Simulation summary

Q: What does r2SCAN+D3(BJ) give for SnHf$_2$Se$_6$ (P-31m)?
A: The atomic volume is 25.8 A^3/atom.

Task: estimate the SevenNet-l3i5 (machine-learned potential) result for Tl$_{12}$Fe (Im-3).
Answer: atomic volume 30.6 A^3/atom

Task: estimate the SevenNet-l3i5+D3(BJ) (machine-learned potential) result for Ga$_4$In$_3$NAs$_6$ (Cm).
Answer: atomic volume 23.0 A^3/atom

Q: What does SevenNet-l3i5 (machine-learned potential) give for CdBa$_2$H$_6$ (I4/mmm)?
A: The atomic volume is 15.2 A^3/atom.

Task: estimate the r²SCAN result for PtSrGe (P2$_1$3).
Answer: atomic volume 24.3 A^3/atom

Task: estimate the r2SCAN+D3(BJ) result for C8H8BrNS2 (P21).
Answer: atomic volume 12.0 A^3/atom

Q: What does r²SCAN give for Ga$_3$BN$_2$P$_2$ (P3m1) (under 9 GPa)?
A: The atomic volume is 13.3 A^3/atom.

Task: estimate the HSE result for TiBaS$_4$ (C2/c).
Answer: atomic volume 27.8 A^3/atom

Task: estimate the LDA result for Rh$_4$MoTi$_5$ (P4/mmm).
Answer: atomic volume 14.3 A^3/atom

Q: What does r²SCAN give for Al$_3$Ru$_2$ (I4/mmm) (under 7.5 GPa)?
A: The atomic volume is 13.0 A^3/atom.

Task: estimate the r²SCAN result for UCs$_2$O$_2$Cl$_4$ (C2/m) (+0.75% biaxial strain parallel to (001)).
Answer: atomic volume 29.9 A^3/atom
Measurements on unstrained UCs2O2Cl4 (C2/m) find a volume of 28.39 Å³/atom (20 K, diffraction).

Q: What does r2SCAN+SOC give for ordered Cd$_{0.8}$Hg$_{0.2}$S$_{0.2}$Te$_{0.8}$ (R3m)?
A: The atomic volume is 33.1 A^3/atom.

Task: estimate the r²SCAN result for NiCoNb$_2$Si$_2$ (R-3m).
Answer: atomic volume 15.3 A^3/atom

Q: What does PET-OMAD-S (machine-learned potential) give for SnGe$_4$C (Cm) (ε_[001] = -1%, uniaxial)?
A: The atomic volume is 20.0 A^3/atom.

Q: What does HSE06+D3 give for C$_4$H$_6$O$_2$ (P2$_1$/c) (under 3 GPa)?
A: The atomic volume is 7.4 A^3/atom.
Experimentally, C4H6O2 (P21/c) at ambient pressure has a volume of 8.96 Å³/atom (180 K, diffraction).

Q: What does TM give for SnHfO$_4$ (Cmmm)?
A: The atomic volume is 12.4 A^3/atom.

Q: What does optB88-vdW give for SnCuIn$_2$ (Fm-3m) (under 4 GPa)?
A: The atomic volume is 22.1 A^3/atom.

Q: What does WC give for Mg$_3$BN$_3$ (P4/mmm) (-0.75% biaxial strain parallel to (100))?
A: The atomic volume is 10.8 A^3/atom.
Experiment gives unstrained Mg3BN3 (P63/mmc) a volume of 12.46 Å³/atom (diffraction).

Q: What does GFN1-xTB (tight binding) give for ordered Ga$_{0.6}$Al$_{0.4}$P$_{0.8}$As$_{0.2}$ (R3m) (+1% biaxial strain parallel to (0001))?
A: The atomic volume is 22.6 A^3/atom.

Task: estimate the GGA-PBEsol result for LaPo (Fm-3m).
Answer: atomic volume 35.0 A^3/atom

Q: What does r2SCAN+D3(BJ) give for HgBrI (Cmc21) (at 1 GPa)?
A: The atomic volume is 33.8 A^3/atom.

Q: What does r2SCAN+D3(BJ) give for C$_{14}$H$_{18}$Br$_2$N$_2$Pd (P-1) (under 2 GPa)?
A: The atomic volume is 9.0 A^3/atom.
Measurements on C14H18Br2N2Pd (P-1) at ambient pressure find a volume of 10.39 Å³/atom (100 K, diffraction).

Q: What does SevenNet-l3i5 (machine-learned potential) give for V4Ga2GeC (P-3m1)?
A: The atomic volume is 13.4 A^3/atom.

Task: estimate the GGA-PBEsol result for Ni$_9$Fe$_2$Cr (P4/mmm).
Answer: atomic volume 10.6 A^3/atom